Computed values

crystal	symmetry	system	method	result	experimental value
C1 In2 Te1	#160	+1.5% isotropic strain within the (0001) plane	PBEsol	lattice constant a 4.006 Å; lattice constant c 21.53 Å; density 6.147 g/cm³; mean distance to the nearest neighbour 2.373 Å; shortest distance from In to its first shell of neighbours 2.173 Å; longest distance from In to its first shell of neighbours 2.336 Å	-
strontium aluminum niobate	#123	-	PBEsol	lattice constant a 3.921 Å; lattice constant c 7.776 Å; density 5.433 g/cm³; mean distance to the nearest neighbour 2.078 Å	-
Sc1 Se2 Te2 V1	#187	+2% isotropic strain within the (0001) plane	PBE+D3(BJ)	lattice constant a 3.493 Å; lattice constant c 13.51 Å; density 5.921 g/cm³; mean distance to the nearest neighbour 2.719 Å; shortest distance from Sc to its first shell of neighbours 2.898 Å; longest distance from Sc to its first shell of neighbours 2.898 Å	-
NbMoN2	Pmm2	-1.2% biaxial strain in the (001) plane	PBEsol	lattice constant a 2.799 Å; lattice constant b 2.851 Å; lattice constant c 5.037 Å; density 8.959 g/cm³; mean distance to the nearest neighbour 2.167 Å; shortest distance from N to its first shell of neighbours 2.162 Å	-
In3 S1 Se1 Te1	#8	+2% isotropic strain within the (100) plane	PBE+D3(BJ)	lattice constant a 20.42 Å; lattice constant b 4.162 Å; lattice constant c 10.06 Å; density 5.109 g/cm³; mean distance to the nearest neighbour 2.650 Å; shortest distance from S to its first shell of neighbours 2.540 Å	-
Ba1 Ga2 Zn2	#129	-	PBE	lattice constant a 4.520 Å; lattice constant c 11.12 Å; density 5.955 g/cm³; mean distance to the nearest neighbour 2.834 Å	-
RuCoSi4	R-3m	at 16 GPa	PBEsol	lattice constant a 3.682 Å; lattice constant c 38.80 Å; density 5.957 g/cm³; mean distance to the nearest neighbour 2.274 Å; shortest distance from Ru to its first shell of neighbours 2.364 Å; longest distance from Ru to its first shell of neighbours 2.462 Å	-
Ni5 Sc1	#191	-	PBE	lattice constant a 4.747 Å; lattice constant c 3.964 Å; density 7.263 g/cm³; mean distance to the nearest neighbour 2.447 Å	a = 4.69, c = 3.887 Å (diffraction)
Bi5SbSeTe8	-	sheet, -0.75% uniaxial strain along a shortest lattice vector	PBEsol	lattice constant a 4.265 Å; lattice constant b 22.43 Å; mean distance to the nearest neighbour 3.036 Å; height between the outermost atoms 7.502 Å; shortest distance from Sb to its first shell of neighbours 2.952 Å; longest distance from Sb to its first shell of neighbours 3.150 Å	-
Al2PAs	R3m	+1.2% biaxial strain in the (0001) plane	PBE	lattice constant a 4.019 Å; lattice constant c 19.35 Å; density 2.942 g/cm³; mean distance to the nearest neighbour 2.420 Å; shortest distance from As to its first shell of neighbours 2.470 Å; longest distance from As to its first shell of neighbours 2.480 Å	-
BaAg2Se2	I4/mmm	-	PBE	lattice constant a 4.244 Å; lattice constant c 14.16 Å; density 6.656 g/cm³; mean distance to the nearest neighbour 2.927 Å; shortest distance from Se to its first shell of neighbours 2.794 Å; longest distance from Se to its first shell of neighbours 2.794 Å	-
Al2 C2 Hf1 Nb3	#156	-	r2SCAN	lattice constant a 3.133 Å; lattice constant c 14.07 Å; density 7.432 g/cm³; mean distance to the nearest neighbour 2.366 Å	-
alpha-gallium(III) arsenate	-	-2% isotropic strain within the (0001) plane	PBE	lattice constant a 5.012 Å; lattice constant c 11.78 Å; density 4.056 g/cm³; mean distance to the nearest neighbour 1.740 Å; shortest distance from O to its first shell of neighbours 1.715 Å; longest distance from O to its first shell of neighbours 1.862 Å	unstrained GaAsO4 (P3121): a = 4.997, c = 11.386 Å (experimental value quoted from Cambon et al.); unstrained GaAsO4 (hexagonal, P3121): density = 4.2 g/cm³ (calculated from X-ray cell)
Cd3 Mg1 O8 Zn4	#156	-	PBE	lattice constant a 3.397 Å; lattice constant c 22.43 Å; density 5.562 g/cm³; mean distance to the nearest neighbour 2.030 Å; shortest distance from Zn to its first shell of neighbours 1.974 Å; longest distance from Zn to its first shell of neighbours 2.056 Å	-
As1 Ga1 In2 Sb2	#31	uniaxially strained by +1.2% along [100]	PBEsol	lattice constant a 4.469 Å; lattice constant b 13.26 Å; lattice constant c 6.184 Å; density 5.599 g/cm³; mean distance to the nearest neighbour 2.616 Å; shortest distance from As to its first shell of neighbours 2.459 Å	-
Fe4 Ge1 Si3	#146	-	PBEsol	lattice constant a 6.277 Å; lattice constant c 7.755 Å; density 7.158 g/cm³; mean distance to the nearest neighbour 2.283 Å	-